Computed values

DFT (PBEsol) predicts that PbSb2O6-type CaSb2O6 (P-31m) has a lattice constant a of 5.270 Å, a lattice constant c of 5.025 Å, a density of 5.215 g/cm³ and a mean distance to the nearest neighbour of 2.048 Å. When it is measured, a = 5.22, c = 5.01 Å. r2SCAN meta-GGA gives SrLaCuO<sub>4</sub> (Cmmm, No. 65) (-2.4% biaxial strain in the (001) plane) a lattice constant a of 5.289 Å, a lattice constant b of 12.30 Å, a lattice constant c of 5.529 Å, a density of 6.540 g/cm³, a mean distance to the nearest neighbour of 2.082 Å and a shortest distance from La to its first shell of neighbours of 2.312 Å. DFT (PBE) predicts that ordered Ga<sub>0.75</sub>Al<sub>0.25</sub>N (P3m1, No. 156) (-2.25% uniaxial strain along [0001]) has a lattice constant a of 3.209 Å, a lattice constant c of 10.15 Å, a density of 5.356 g/cm³, a mean distance to the nearest neighbour of 1.933 Å, a shortest distance from Ga to its first shell of neighbours of 1.952 Å and a longest distance from Ga to its first shell of neighbours of 1.961 Å. DFT (PBE) gives GaAl<sub>2</sub>PAs<sub>2</sub> (Imm2, No. 44) a lattice constant a of 4.005 Å, a lattice constant b of 12.00 Å, a lattice constant c of 5.655 Å, a density of 3.721 g/cm³ and a mean distance to the nearest neighbour of 2.418 Å. DFT (PBE) predicts that ordered Al<sub>0.5</sub>Ga<sub>0.5</sub>F<sub>3</sub> (R-3, No. 148) (+1.5% biaxial strain in the (0001) plane) has a lattice constant a of 5.143 Å, a lattice constant c of 12.87 Å, a density of 3.560 g/cm³, a mean distance to the nearest neighbour of 1.840 Å, a shortest distance from Al to its first shell of neighbours of 1.829 Å and a longest distance from Al to its first shell of neighbours of 1.829 Å. DFT (PBEsol) gives manganese gallium nitride (Pm-3m, No. 221) a lattice constant a of 3.726 Å, a density of 7.979 g/cm³ and a mean distance to the nearest neighbour of 2.017 Å. As measured, it has a = 3.898 Å (perovskite). DFT (PBEsol) gives CuInSn2P4 (I-4) (-1.2% uniaxial strain along [001]) a lattice constant a of 5.718 Å, a lattice constant c of 11.25 Å, a density of 4.873 g/cm³, a mean distance to the nearest neighbour of 2.370 Å, a shortest distance from P to its first shell of neighbours of 2.272 Å and a longest distance from P to its first shell of neighbours of 2.543 Å. r2SCAN meta-GGA gives Ru2Ge3 (P-4c2) (+1.5% biaxial strain in the (001) plane) a lattice constant a of 5.825 Å, a lattice constant c of 9.158 Å, a density of 8.977 g/cm³, a mean distance to the nearest neighbour of 2.427 Å, a shortest distance from Ru to its first shell of neighbours of 2.402 Å and a longest distance from Ru to its first shell of neighbours of 2.701 Å. Experimentally, unstrained Ru2Ge3 (orthorhombic Ru2Ge3 type, Pbcn) has a density of 9.23 g/cm³ (X-ray density). Experimentally, unstrained Ru2Ge3 (tetragonal Ru2Si3 type, P-4c2) has a = 5.709 Å (x-ray diffraction). DFT (PBEsol) predicts that Cd4HgSSe4 (R3m) has a lattice constant a of 4.279 Å, a lattice constant c of 52.36 Å, a density of 5.989 g/cm³, a mean distance to the nearest neighbour of 2.606 Å, a shortest distance from Se to its first shell of neighbours of 2.629 Å and a longest distance from Se to its first shell of neighbours of 2.649 Å. r2SCAN meta-GGA gives BaHfSi3O9 (P-6c2) (-0.8% biaxial strain in the (0001) plane) a lattice constant a of 6.709 Å, a lattice constant c of 10.08 Å, a density of 4.598 g/cm³, a mean distance to the nearest neighbour of 1.730 Å, a shortest distance from Ba to its first shell of neighbours of 2.757 Å and a longest distance from Ba to its first shell of neighbours of 2.757 Å. Experiment gives unstrained BaHfSi3O9 (P-6c2) a = 6.773, c = 10.005 Å (diffraction). DFT (PBEsol) gives GeSi4 (R3m) (+1% uniaxial strain along [0001]) a lattice constant a of 3.866 Å, a lattice constant c of 47.88 Å, a density of 2.973 g/cm³, a mean distance to the nearest neighbour of 2.369 Å, a shortest distance from Si to its first shell of neighbours of 2.362 Å and a longest distance from Si to its first shell of neighbours of 2.415 Å. DFT (PBE) predicts that Si2GeSn (P3m1) (at 1 GPa) has a lattice constant a of 4.090 Å, a lattice constant c of 6.757 Å, a density of 4.198 g/cm³, a mean distance to the nearest neighbour of 2.440 Å, a shortest distance from Si to its first shell of neighbours of 2.365 Å and a longest distance from Si to its first shell of neighbours of 2.553 Å. DFT (PBEsol) predicts that Fe<sub>2</sub>Pt<sub>3</sub>Ni<sub>3</sub> (P4mm, No. 99) has a lattice constant a of 3.742 Å, a lattice constant c of 7.187 Å, a density of 14.41 g/cm³ and a mean distance to the nearest neighbour of 2.520 Å. rev-vdW-DF2 gives SiSeI<sub>2</sub> (C2/m, No. 12) (remark: doubtful) a lattice constant a of 15.16 Å and a lattice constant c of 10.64 Å. DFT (PBE) predicts that Na<sub>4</sub>MgTe<sub>2</sub>Cl<sub>2</sub> (I4/mmm, No. 139) (-0.75% uniaxial strain along [110]) has a lattice constant a of 5.872 Å, a lattice constant c of 13.75 Å, a density of 3.099 g/cm³, a mean distance to the nearest neighbour of 2.795 Å, a shortest distance from Cl to its first shell of neighbours of 2.597 Å and a longest distance from Cl to its first shell of neighbours of 2.978 Å. DFT (PBEsol) gives V5C2N3 (R-3m) (at 8 GPa) a lattice constant a of 2.866 Å, a lattice constant c of 35.34 Å, a density of 6.358 g/cm³, a mean distance to the nearest neighbour of 2.016 Å and a mean distance from the V site to its 6 nearest neighbours of 2.031 Å. PBE+D3(BJ) predicts that ReMo3S6Se2 (P-6m2) has a lattice constant a of 3.192 Å, a lattice constant c of 24.30 Å, a density of 6.385 g/cm³, a mean distance to the nearest neighbour of 2.420 Å, a shortest distance from Re to its first shell of neighbours of 2.390 Å and a longest distance from Re to its first shell of neighbours of 2.390 Å. PBE+D3(BJ) gives SbGaSe<sub>2</sub>Te (R3m, No. 160) a lattice constant a of 3.995 Å, a lattice constant c of 27.75 Å, a density of 6.196 g/cm³ and a mean distance to the nearest neighbour of 2.765 Å. PBE+D3(BJ) gives BiSb<sub>3</sub>SeTe<sub>5</sub> (Cm, No. 8) a lattice constant a of 19.98 Å, a lattice constant b of 4.256 Å, a lattice constant c of 7.371 Å, a density of 6.894 g/cm³, a mean distance to the nearest neighbour of 3.011 Å and a β of the conventional cell of 97.13 °. r2SCAN meta-GGA gives LaPdGa<sub>2</sub> (Cmmm, No. 65) (at 9 GPa) a lattice constant a of 4.176 Å, a lattice constant b of 17.98 Å, a lattice constant c of 4.187 Å, a density of 8.128 g/cm³, a mean distance to the nearest neighbour of 2.649 Å and a mean distance from the Pd site to its 6 nearest neighbours of 2.562 Å. rev-vdW-DF2 gives PtPdSe<sub>2</sub>S<sub>2</sub> (P-1, No. 2) (-1% uniaxial strain along [001]) a lattice constant a of 5.605 Å, a lattice constant b of 5.717 Å, a lattice constant c of 7.843 Å, a density of 6.928 g/cm³, a mean distance to the nearest neighbour of 2.310 Å and a shortest distance from S to its first shell of neighbours of 2.130 Å. DFT (PBE) predicts that In<sub>2</sub>GaAlN<sub>4</sub> (P3m1, No. 156) has a lattice constant a of 3.366 Å, a lattice constant c of 11.06 Å, a density of 5.850 g/cm³ and a mean distance to the nearest neighbour of 1.992 Å. r2SCAN meta-GGA gives TaVMoO<sub>8</sub> (Cm, No. 8) (at 5 GPa) a lattice constant a of 19.80 Å, a lattice constant b of 3.713 Å, a lattice constant c of 3.876 Å, a density of 5.313 g/cm³, a mean distance to the nearest neighbour of 1.785 Å and a shortest distance from O to its first shell of neighbours of 1.609 Å. DFT (PBE) gives cubic perovskite CaSnO3 (Pm-3m) a lattice constant a of 4.066 Å, a density of 5.107 g/cm³ and a mean distance to the nearest neighbour of 2.202 Å. Experiment gives it a = 3.945 Å (diffraction). Experiment gives CaSnO3 (perovskite type, Pnma) a density of 5.572 g/cm³ (X-ray cell volume).